Calculated properties

1. Cu$_{3}$GeO$_{4}$ (space group Cm): rev-vdW-DF2 volume 11.2 Å³ per atom
2. NiPb3P4 (space group I-42m), at 4 GPa: SCAN N(E) within ~0.2 eV of E$_{F}$ 0.207 states/eV per atom
3. KLaTi$_{2}$O$_{6}$ (space group P4/mmm), +1.2% biaxial strain parallel to (001): LDA theoretical minimum direct band gap 1.923 eV
4. VGeO$_{4}$ (space group Cmmm): SevenNet-l3i5 (machine-learned potential) (remark: without LO-TO splitting) maximum zone-center phonon frequency (no LO-TO splitting) 737 cm^-1
5. strontium plumbate (space group I4/mcm): LAK volume 15.3 Å³ per atom; vs experiment: SrPbO3 (Pnma): volume = 14.54 Å³/atom (diffraction)
6. Li$_{5}$TiNAs$_{2}$ (space group P4/mmm): r2SCAN a-axis lattice constant 5.554 Å, unit cell dimension c 3.997 Å, mass density 3.318 g/cc, avg. NN distance r$_{NN}$ 2.205 Å
7. TiO2 (space group Fd-3m): PET-MAD-S 1.6 (machine-learned potential) volume 24.2 Å³ per atom; vs experiment: TiO2 (P42/mnm): volume = 10.38 Å³/atom (diffraction)
8. NbRuCoAl (space group P4mm): SevenNet-0 (machine-learned potential) (remark: doubtful: it relaxed to a cell whose proportions differ from the given one's by over 8%) elastic modulus C$_{44}$ 32.90 GPa, polycrystalline Poisson's ratio ν (Hill average) 0.421, polycrystalline longitudinal sound velocity 5.559 km/s, v$_{t}$ (polycrystal) 2.055 km/s, elastic Debye temperature θ$_{D}$ 289.0 K
9. Na2TiCl6 (space group Fm-3m): PBEsol (remark: doubtful) electron effective mass 1.70 m0
10. Sb2STe2, sheet, +1.5% biaxial strain in its plane: PBEsol avg. NN distance r$_{NN}$ 2.899 Å, vertical height h between the lowest and highest atoms 6.987 Å, minimum distance from Sb to its nearest neighbors 2.703 Å, longest Sb–X distance (X = first-shell neighbor) 3.137 Å
11. ScYO$_{3}$ (space group R3c): PBE E$_{form}$ -3.54 eV per atom
12. TaWMoAs$_{3}$ (space group Amm2): PET-MAD-S 1.6 (machine-learned potential) Hill shear modulus 109.0 GPa, E$_{VRH}$ 271.8 GPa, polycrystalline Poisson's ratio ν (Hill average) 0.247, polycrystalline longitudinal sound velocity 5.322 km/s, v$_{t}$ (polycrystal) 3.086 km/s, elastic Debye temperature θ$_{D}$ 399.9 K
13. HgZn (space group P4/mmm): PBE elastic modulus C$_{33}$ 92.02 GPa, elastic modulus C$_{44}$ 6.27 GPa, polycrystalline Poisson's ratio ν (Hill average) 0.437, polycrystalline longitudinal sound velocity 2.158 km/s, v$_{t}$ (polycrystal) 0.721 km/s, elastic Debye temperature θ$_{D}$ 89.38 K
14. Al$_{2}$InGaO$_{6}$ (space group P$\bar{6}$m2): PBEsol volume 11.1 Å³ per atom
15. Ni$_{4}$FeRu$_{3}$ (space group R$\bar{3}$m): RPBE N(E) within ~0.2 eV of E$_{F}$ 1.437 states/eV per atom, spin polarisation in the vicinity of the Fermi level -19.62 %, maximum atom-resolved spin moment 2.707 μB
16. Ga$_{2}$AlSb$_{3}$ (space group P3m1), -1% biaxial strain parallel to (10$\bar{1}$0): PBEsol volume 28.3 Å³ per atom
17. MgZn$_{5}$S$_{6}$ (space group P3m1): PBE harmonic mean of the directional hole effective masses 0.479 m0
18. CdZnS2 (space group P3m1), +2% uniaxial strain along [11-20]: PW91 volume 23.4 Å³ per atom
19. MoSSe (space group Cm), -1.2% biaxial strain parallel to (100): PBE+D3(BJ) theoretical minimum direct band gap 1.102 eV
20. ZrSSe, two-dimensional structure: PW91 lowest ω$_{opt}$(Γ) (< 0 if imaginary) 104.0 cm^-1
21. HfZrGe$_{2}$O$_{8}$ (space group I$\bar{4}$), +1.6% biaxial (001) strain at constant perpendicular cell length: PBE electron effective mass 0.77 m0
22. YRu$_{2}$Si$_{2}$ (space group I4/mmm), under 12 GPa pressure: r2SCAN lowest ω$_{opt}$(Γ) (< 0 if imaginary) 161.1 cm^-1
23. WMo$_{2}$CrN$_{4}$ (space group P3m1), -1.5% biaxial (0001) strain at constant perpendicular cell length: PBE (remark: doubtful) N(E) within ~0.2 eV of E$_{F}$ 0.470 states/eV per atom, energy relative to the unstrained structure 12.07 meV per atom, mean biaxial stress (tension positive) -13.14 GPa
24. ordered Ge$_{0.75}$Si$_{0.25}$ (space group Pmn2$_{1}$), uniaxial strain ε = +1.5% along [001]: PBEsol longest Ge–X distance (X = first-shell neighbor) 2.475 Å
25. anatase HfO2 (space group I41/amd): PBEsol E$_{form}$ -3.67 eV per atom; vs experiment: HfO2 (phase not stated): formation enthalpy = -271 kcal/mol (298 K)
26. InScO$_{3}$ (space group P3m1), +2.4% biaxial (11$\bar{2}$0) strain at constant perpendicular cell length: r2SCAN electron effective mass 0.34 m0
27. ZrSi2CGe2 (space group Imm2): SevenNet-l3i5 (machine-learned potential) Hill shear modulus 9.03 GPa, E$_{VRH}$ 26.05 GPa, polycrystalline Poisson's ratio ν (Hill average) 0.442, polycrystalline longitudinal sound velocity 4.416 km/s, v$_{t}$ (polycrystal) 1.420 km/s, elastic Debye temperature θ$_{D}$ 180.9 K
28. wurtzite InP (space group P63mc), -2% biaxial strain in the (11-20) plane: mBJ theoretical minimum direct band gap 1.796 eV; vs experiment: InP (P63mc): band gap = 1.42 eV (nanostructure, 300 K, photoluminescence)
29. ScSbSeTe2, sheet, +2.4% biaxial strain in its plane: HSE06 (remark: doubtful) ionization potential 6.25 eV
30. zinc-blende BP (space group F-43m), +2.25% biaxial strain in the (001) plane, other dimensions held: GFN1-xTB (tight binding) theoretical energy band gap 1.88 eV; vs experiment: unstrained BP (F-43m): band gap = 2.1 eV
31. TaNbW$_{2}$Si$_{8}$ (space group Cmm2), 25% unlike-species pairs, Cmm2 ordering: PBEsol E$_{form}$ -0.49 eV per atom
32. ordered HgSe$_{0.5}$Te$_{0.5}$ (space group P3m1), fixed Cd$_{2}$SeTe cell: PET-OMat-S (machine-learned potential) Hill shear modulus 12.63 GPa, E$_{VRH}$ 34.37 GPa, elastic modulus C$_{11}$ 59.47 GPa, elastic modulus C$_{12}$ 35.86 GPa, elastic modulus C$_{13}$ 27.58 GPa, elastic modulus C$_{33}$ 68.28 GPa